Crystal & Symmetry & Case & Theory & Remark & Result & expt. \\
\hline
magnesium iodide & - & sheet, +0.8% in-plane uniaxial strain perpendicular to the shortest lattice vector & DFT-PBEsol & - & energy relative to the unstrained structure 0.263 meV/atom; σ_2D (uniaxial, tensile positive) 0.227 N/m & - \\
Ba2F2ClI & P4mm & ε_[110] = +0.5%, uniaxial & PET-OMat-S (machine-learned potential) & - & mean atomic volume 29 Å³ per atom & - \\
rutile titanium dioxide & P42/mnm & ε_[001] = +1%, uniaxial & DFT-PBEsol & - & mean ε_trans -0.344 % & - \\
Co3NiSi4 & R3 & ε_[1-100] = -1.5%, uniaxial & DFT-PBE & - & mean atomic volume 11 Å³ per atom & - \\
BaMgFeH6 & F-43m & - & DFT-PBEsol & - & calculated electronic band gap 1.3 eV & - \\
W2Al & P42/mnm & (110)-plane biaxial strain: +1% & EAM (force field) & - & energy relative to the unstrained structure 4.311 meV/atom; average in-plane stress (tensile positive) 4.163 GPa & - \\
SnGeCO & R3m & - & DFT-PBEsol & - & calculated smallest direct gap 1.558 eV & - \\
ordered MnS0.5Se0.5 & P3m1 & (10-10)-plane biaxial strain: +1.6% & DFT-PBE & not the ground state & mean atomic volume 25 Å³ per atom & - \\
LaCu2 & P6/mmm & at 4.5 GPa & DFT-PBE & - & mean density of states in a window of roughly ±0.2 eV centred on E_F 0.603 states/eV per atom; mean Fermi velocity ⟨v_F⟩ 5.340 10⁵ m/s & - \\
CuAuTe & Cmcm & - & TPSS & doubtful: it includes the strain energy of another functional's geometry & ΔE_f 0.2 eV/atom & - \\
CrMnPGe & Cm & - & DFT-PBEsol & doubtful & ΔE_f -0.4 eV/atom & - \\
sodium ferrate(V) & Pmn21 & (001)-plane biaxial strain: +1.6% & HSE03 & - & calculated electronic band gap 1.8 eV & - \\
SnGeSeTe & Pmm2 & - & DFT-HSE06 & doubtful: the step to a band edge, which was taken from another method's bands, may not hold here & calculated electronic band gap 0.0 eV & - \\
PbSnSTe & R3m & (0001)-plane biaxial strain: -0.5% & MACE-MPA-0 (machine-learned potential) & - & mean atomic volume 31 Å³ per atom & - \\
alpha-gallium & - & (001)-plane biaxial strain: -1.2% & DFT-PBEsol & without LO-TO splitting & maximum zone-center phonon frequency (no LO-TO splitting) 245 cm⁻¹ & unstrained Ga (Cmce): highest zone-centre phonon 246 cm⁻¹ (Raman scattering) \\
Al2Mo & P-3m1 & - & RPBE & - & mean atomic volume 15 Å³ per atom & - \\